{"compound": "rock-salt NbC", "space_group": "Fm-3m", "system": "(001) surface, 17.8 Å film", "method": "PBEsol", "electron work function [eV]": 3.75, "measured": "NbC (Fm-3m): work function 4.1 eV"}
{"compound": "Cs₂AgInCl₆ double perovskite", "method": "PBE", "remark": "doubtful", "average electronic part of the relative permittivity": 3.647, "long-wavelength index of refraction (isotropic average)": 1.910}
{"compound": "TaWS₄", "system": "nanosheet", "method": "PBE", "computed VBM–CBM gap [eV]": 0.00}
{"compound": "(001)-oriented rutile GeO₂ surface", "space_group": "P4₂/mnm", "system": "4.4 Å slab", "method": "HSE06@PBE", "ionization energy [eV]": 8.38}